{"compound": "Sr4Rh2Au2CN", "space_group": "I4/mmm", "method": "WC", "volume [Å³/atom]": 21.8}
{"compound": "ZnTi₂O₄ (zinc titanium oxide)", "space_group": "Cmcm", "method": "DFT-PBEsol", "volume [Å³/atom]": 9.7}
{"compound": "Hf3VNi4", "space_group": "P4/mmm", "method": "DFT-PBEsol", "volume [Å³/atom]": 14.5}
{"compound": "dichromium boride (Cr₂B)", "space_group": "I4/mcm", "system": "under biaxial strain of +1% in the (001) plane", "method": "MS-PBEl", "volume [Å³/atom]": 9.3, "lab value": "unstrained Cr2B (I4/mcm): volume 9.67 Å³/atom (diffraction)"}
{"compound": "Y₂BiTe (yttrium bismuth telluride)", "space_group": "R3̄m", "method": "SevenNet-0 (machine-learned potential)", "volume [Å³/atom]": 30.5}
{"compound": "YCoZn4", "space_group": "F-43m", "system": "at 5 GPa", "method": "DFT-PBEsol", "volume [Å³/atom]": 14.3}
{"compound": "IrSbTe", "space_group": "P2₁3", "system": "under biaxial strain of +2% in the (111) plane", "method": "DFT-r2SCAN", "volume [Å³/atom]": 22.9}
{"compound": "LaAu2AlO4", "space_group": "C2/m", "method": "SevenNet-l3i5 (machine-learned potential)", "volume [Å³/atom]": 15.2}